Calculations on Rb2CsScF6 (space group I4/m) (+2.4% biaxial strain in the (110) plane) with LDA yield a theoretical band gap E_g of 5.6 eV.

Calculations on Sr2SnTiO6 (space group Fm-3m) with r2SCAN+rVV10 yield a theoretical E_g (direct) of 3.580 eV.

Calculations on Cs2PdC2 (space group P-3m1) with PBEsol (remark: without LO-TO splitting) yield an ω_max(Γ) of 1843 cm^-1. As measured, Cs2PdC2 (P-3m1) has a highest zone-centre phonon of 1841 cm⁻¹ (powder, Raman).

Calculations on Ga2NP (space group P3m1) (at 10 GPa) with LAK yield a DOS near E_F (about ±0.2 eV) of 0.042 states/eV per atom.

Calculations on AgBiNCl (space group R3m) with rev-vdW-DF2 yield a theoretical band gap E_g of 0.7 eV.

With PET-OMAD-S (machine-learned potential), we obtain for AlGaP2 (space group P-4m2) an E_form of -0.5 eV/atom.

With MACE-MPA-0 (machine-learned potential), we obtain for Pb2ZrTiO6 (space group P4/mmm) (remark: without LO-TO splitting) an ω_max(Γ) of 749 cm^-1.

Calculations on a 2D sheet of W2MoS6 with PBEsol yield a theoretical band gap E_g of 1.9 eV.

With PBEsol, we obtain for Ir4GeSi3 (space group Pm) a DOS near E_F (about ±0.2 eV) of 0.448 states/eV per atom.

With PBEsol, we obtain for InAlO3 (space group R3m) (-1% biaxial strain in the (11-20) plane) a volume of 11 Å³ per atom.

Calculations on CuPt-ordered Ga2PAs (space group R3m) (+2% biaxial strain in the (0001) plane, other dimensions held) with PBE0@PBE yield a theoretical band gap E_g of 2.1 eV. Experiment gives unstrained Ga2PAs (alloy, F-43m) a band gap of 2.0 eV (300 K).

Calculations on SnMoTeO8 (space group P3m1) with LDA yield a theoretical E_g (direct) of 1.419 eV.

With PET-MAD-S 1.6 (machine-learned potential), we obtain for MoNbN2 (space group P4/mmm) an E_form of -0.6 eV/atom.

Calculations on RuIr (space group P4/mmm) (+2.25% shear strain between [001] and [110]) with MACE-MPA-0 (machine-learned potential) (remark: without LO-TO splitting) yield an ω_max(Γ) of 160 cm^-1.

Calculations on ZnO with r2SCAN yield a volume of 12 Å³ per atom. Experiment gives it a volume of 11.80 Å³/atom (diffraction).

With HSE06, we obtain for wurtzite AlP (space group P6_3mc) a theoretical E_g (direct) of 3.284 eV. Experimentally, AlP (zincblende, F-43m) has a smallest direct gap of 3.58 eV (300 K).

Calculations on Ga2Al2BP5 (space group R3m) (-4.5% uniaxial strain along [11-20], other dimensions held) with r2SCAN (remark: doubtful) yield a conduction-band effective mass of 0.40 m_e.

With MACE-MPA-0 (machine-learned potential), we obtain for Sr2TiRuO6 (space group I4/m) a minimum optical phonon frequency ω_min at the Γ point (imaginary modes negative) of 16.08 cm^-1.

Calculations on Zn5S4Se (space group I-4m2) with LAK (remark: doubtful: the cell isn't fully relaxed) yield a conduction-band effective mass of 0.20 m_e.

With PBE+D3(BJ), we obtain for Mo2S3Se (space group P3m1) (+0.5% uniaxial strain along [11-20]) a strain energy of 0.240 meV per atom and a uniaxial tensile stress (negative in compression) of 1.014 GPa.

Calculations on MnSnCl6 (space group R3) (+1% biaxial strain in the (0001) plane) with LDA yield a largest local magnetic moment (spin contribution) of 4.713 μB.

With LDA, we obtain for MoAs (space group I4_1md) a volume of 16 Å³ per atom.

With r2SCAN, we obtain for TiSiO4 (space group F-43m) a theoretical E_g (direct) of 4.791 eV.

Calculations on BiPO4 (space group Cmmm) with PBE yield a volume of 12 Å³ per atom. Experimentally, BiPO4 (P21/m) has a volume of 13.44 Å³/atom (diffraction).